[r²SCAN+U] trirutile MnSb2O6: calculated direct gap E_g^dir = 0.14 eV [experiment: MnSb2O6 (P321): band gap 1.78 eV (nanostructure, photoacoustic spectroscopy)]